Calculated properties

DFT-r2SCAN predicts that tetragonal HfSn<sub>5</sub>N<sub>8</sub> (I-4, No. 82) has a calculated band gap of 0.77 eV. DFT-r2SCAN gives orthorhombic Ag<sub>2</sub>PbGeO<sub>4</sub> (Ama2, No. 40) an electron effective mass of 0.98 m_e. DFT (LDA) predicts that trigonal Bi<sub>8</sub>Se<sub>3</sub>S (P3m1, No. 156) has a volume of 29.6 A^3/atom. DFT-r2SCAN predicts that tetragonal Cd<sub>4</sub>CCl<sub>4</sub> (I4/mmm, No. 139) has an electron effective mass of 0.16 m_e. WC predicts that hexagonal Ni<sub>3</sub>Sb (P6<sub>3</sub>/mmc, No. 194) (+1.5% biaxial strain parallel to (0001)) has a density of electronic states g(E) within roughly 0.2 eV on either side of the Fermi level of 0.835 states/eV per atom. PW91 gives cubic barium titanate a volume of 13.0 A^3/atom. In the lab, it shows a volume of 12.89 Å³/atom (diffraction). DFT (LDA) gives monoclinic Hf<sub>2</sub>Sn<sub>2</sub>Se<sub>3</sub>S<sub>5</sub> (Cm, No. 8) (+4.5% [010]/[100] shear strain) a calculated band gap of 0.00 eV. SevenNet-0 (machine-learned potential) gives Ga4Al2N5Sb (P3m1) a Voigt–Reuss–Hill shear modulus of 33.21 GPa, a modulus of elasticity (Hill average) of 88.41 GPa, an elastic tensor component C<sub>11</sub> of 210.8 GPa, an elastic tensor component C<sub>12</sub> of 90.43 GPa, an elastic tensor component C<sub>13</sub> of 34.63 GPa and an elastic tensor component C<sub>33</sub> of 109.2 GPa.